DFT-PBEsol gives orthorhombic tridymite (SiO$_2$) (space group C222$_1$, #20) (biaxial ε$_∥$ = -0.8%, (100) plane) a longest Si–neighbour distance in the first coordination sphere of 1.622 Å and a relative change in the (100) interplanar spacing of -0.478 %.
DFT-PBE gives Hf$_2$InC MAX phase (space group P6$_3$/mmc, #194) (ε$_{biax}$ = +4.5% in the (0001) plane, all other strains zero) a mean NN distance of 2.556 Å, a smallest first-neighbour distance of carbon of 2.332 Å and a longest C–neighbour distance in the first coordination sphere of 2.332 Å.
r2SCAN+rVV10 predicts that TiWO$_5$ (space group Pm, #6) (ε$_{biax}$ = +2% in the (001) plane, all other strains zero) has a calculated E$_g$ (direct) of 1.843 eV.
SevenNet-l3i5 (machine-learned potential) predicts that Ga$_2$S$_2$Te (space group I4$_1$md, #109) has a volume per atom of 27.2 Å^3/atom.
DFT-PBE predicts that ordered Zr$_{0.5}$Ti$_{0.5}$O$_2$ (space group P$\bar{4}$m2, #115) (at 6 GPa) has a volume per atom of 10.5 Å^3/atom.
SevenNet-l3i5 (machine-learned potential) predicts that α-NaFeO2-type KBiS$_2$ (at the lattice parameters of TlBiS$_2$) (remark: without LO-TO splitting) has a maximum zone-center phonon frequency (no LO-TO splitting) of 233 cm^-1.
DFT-PBE predicts that trigonal BaSi2 (space group P-3m1) (+1.5% shear strain between [11-20] and [0001]) has a min. optical phonon freq. at Γ (imag. as negative) of 130.6 cm^-1.
DFT-PBEsol predicts that Ga-I (biaxial ε$_∥$ = -0.5%, (100) plane) (remark: doubtful: the k-mesh, or the interpolation on it, may be too coarse; without LO-TO splitting) has a maximum zone-center phonon frequency (no LO-TO splitting) of 240 cm^-1. Experimentally, unstrained Ga (Cmce) has a highest zone-centre phonon of 246 cm⁻¹ (Raman scattering).
PBE0 predicts that Zn$_6$GaAl$_3$O$_{12}$ (space group Cm, #8) (-1% uniaxial strain parallel to [001]) has a calculated bandgap energy of 3.91 eV.
DFT-PBE predicts that NbC (space group P6$_3$/mmc, #194) has a volume per atom of 11.3 Å^3/atom. Experiment gives NbC (Fm-3m) a volume of 11.16 Å³/atom (diffraction).
DFT-PBEsol predicts that ordered Hf$_{0.75}$Ti$_{0.25}$C (space group Pmmm, #47) (biaxial ε$_∥$ = +2%, (001) plane) has an a of 3.274 Å, a b lattice parameter of 4.632 Å, a lattice constant c of 6.351 Å, a volumetric mass density of 10.89 g/cc, a mean NN distance of 2.268 Å and a smallest first-neighbour distance of carbon of 2.244 Å.
PET-OMat-S (machine-learned potential) predicts that SrHfCO (space group R3m, #160) (ε$_{biax}$ = -2.4% in the (0001) plane, all other strains zero) has an elastic strain energy of 17.93 meV per atom and an average in-plane normal stress (+ tensile, − compressive) of -8.393 GPa.
PET-OMat-S (machine-learned potential) gives ordered HgS$_{0.2}$Te$_{0.8}$ (space group R3m, #160) a C$_{44}$ of 12.20 GPa, a ν$_{VRH}$ of 0.324, a polycrystalline longitudinal sound velocity of 2.660 km s⁻¹, a speed of sound (shear waves, polycrystal) of 1.357 km s⁻¹ and a Debye temperature derived from elastic moduli of 138.5 K.
GLLB-SC predicts that ScGa$_2$AlO$_6$ (space group R3, #146) has an average electron effective mass of 0.41 m_e.
B3LYP predicts that CsSnIBr$_2$ (space group P4/mmm, #123) (-2% uniaxial strain parallel to [110]) has a calculated E$_g$ (direct) of 1.456 eV. As measured, unstrained CsSnIBr2 (alloy, Pm-3m) has a band gap of 1.62 eV (diffuse reflectance).
DFT-PBEsol gives Mg$_2$ZnCdO$_4$ (space group P$\bar{4}$m2, #115) an a of 3.320 Å, a lattice constant c of 9.328 Å, a volumetric mass density of 4.691 g/cc, a mean NN distance of 2.004 Å, a smallest first-neighbour distance of oxygen of 1.976 Å and a longest O–neighbour distance in the first coordination sphere of 2.189 Å.
PET-OMat-S (machine-learned potential) gives BaGaGeH (space group P3m1) (remark: without LO-TO splitting) a maximum zone-center phonon frequency (no LO-TO splitting) of 1137 cm^-1.
rVV10 gives NbSn$_2$S$_6$ (space group P$\bar{3}$m1, #164) (at 4 GPa) (remark: without LO-TO splitting) a maximum zone-center phonon frequency (no LO-TO splitting) of 365 cm^-1.
PBE+U gives a two-dimensional crystal of CrSBr (uniaxial strain of +2.4% in the sheet plane, transverse to the shortest primitive vector, no Poisson relaxation) a magnetic moment per atom of 1.00 μB/atom.
DFT-PBEsol predicts that hexagonal GeO$_2$ has a volume per atom of 13.6 Å^3/atom. Experiment gives GeO2 (P3221) a volume of 13.54 Å³/atom (298 K, diffraction).
DFT (LDA) predicts that WMoS$_3$Te (space group P3m1, #156) (biaxial ε$_∥$ = -1.5%, (0001) plane) has a calculated bandgap energy of 0.48 eV.
DFT (r2SCAN) predicts that TiNb$_2$N$_3$ (space group I4/mmm, #139) (at the lattice parameters of HfNb$_2$N$_3$) has a DOS within ~0.2 eV of E$_F$ of 0.527 states/eV per atom.
DFT-PBEsol predicts that LiHg (space group Pm$\bar{3}$m, #221) (at the lattice parameters of LiMg) has a mean NN distance of 2.952 Å and an average distance from the Hg site to its 8 nearest neighbors of 2.952 Å.
DFT-PBEsol predicts that PtCu4 (space group R-3m) (+1.5% biaxial strain in the (0001) plane) (remark: doubtful) has an elastic strain energy of 5.864 meV per atom.
DFT-PBE predicts that GaAsP$_2$Se$_6$ (space group P2$_1$, #4) (biaxial ε$_∥$ = -1%, (100) plane) has a calculated E$_g$ (direct) of 0.431 eV.
PBE+rVV10L predicts that η-AuSn$_4$ (space group Ccce, #68) (remark: doubtful: it includes the strain energy of another functional's geometry) has a formation energy per atom of -0.12 eV per atom. As measured, AuSn4 (phase not stated) has a formation enthalpy of -9.25 kcal/mol (298.15 K).
DFT (LDA) predicts that a two-dimensional crystal of GeBi$_2$S$_4$ (remark: doubtful) has a work function of 6.18 eV.
DFT-PBEsol gives cubic Laves phase ZrZn$_2$ (at 5 GPa) a calculated bandgap energy of 0.00 eV. Experimentally, ZrZn2 (cubic Laves, MgCu2 type, Fd-3m) at ambient pressure has a band gap of 0 eV (a metal, no gap).
DFT-PBEsol predicts that CsLaMoO5 (space group P4/nmm) (remark: without LO-TO splitting) has a maximum zone-center phonon frequency (no LO-TO splitting) of 869 cm^-1.
SevenNet-0 (machine-learned potential) gives Sn (space group I4/mmm, #139) (remark: without LO-TO splitting) a maximum zone-center phonon frequency (no LO-TO splitting) of 176 cm^-1. Measurements on Sn (beta-Sn, body-centred tetragonal, I41/amd) find a highest zone-centre phonon of 125.1 cm⁻¹ (300 K, Raman scattering).
DFT-PBEsol predicts that Li2ZnSnSe4 (space group I-4) (+1% biaxial strain in the (001) plane) has a harmonic mean of the directional hole effective masses of 0.410 m_e.
hybrid DFT (HSE06) predicts that SnSi$_2$Ge$_3$ (space group I$\bar{4}$m2, #119) (+1.2% [100]/[001] shear strain) (remark: doubtful: it includes the strain energy of another functional's geometry) has an elastic strain energy of 0.645 meV per atom.